DFT results

[PBEsol] Ga3Al2P4N in No. 160: mean atomic volume = 18.5 Å3/atom
[r²SCAN] Ta2V3 in No. 69, at a pressure of 12 GPa: mean atomic volume = 14.4 Å3/atom
[PBEsol] In2Ga2PAs3 in R3m: mean atomic volume = 24.7 Å3/atom
[r²SCAN] Sc5InN6 in Pmmm: mean atomic volume = 11.6 Å3/atom
[rSCAN] ZrMoGe2Sb2 in No. 99: mean atomic volume = 19.4 Å3/atom
[HSE06+D3(BJ)] AgAuBr2Cl2 in No. 2: mean atomic volume = 25.6 Å3/atom
[r2SCAN+rVV10] In2ZrTi in No. 99: mean atomic volume = 21.4 Å3/atom
[PET-OMat-S (machine-learned potential)] Na3InP2 in No. 72, (001) biaxial strain, ε = -3%: mean atomic volume = 24.7 Å3/atom; vs measured: unstrained Na3InP2 (P21/c): volume = 22.15 Å³/atom (diffraction)
[LDA] MnAu2 in No. 139: mean atomic volume = 15.5 Å3/atom
[HSE06] Na3AgLi2Sb2 in No. 156: mean atomic volume = 23.9 Å3/atom
[r²SCAN] Pb2CaSbBr2Cl in No. 123: mean atomic volume = 34.2 Å3/atom
[HISS] ZrCuGa2 in P4/mmm, at 1.5 GPa: mean atomic volume = 15.9 Å3/atom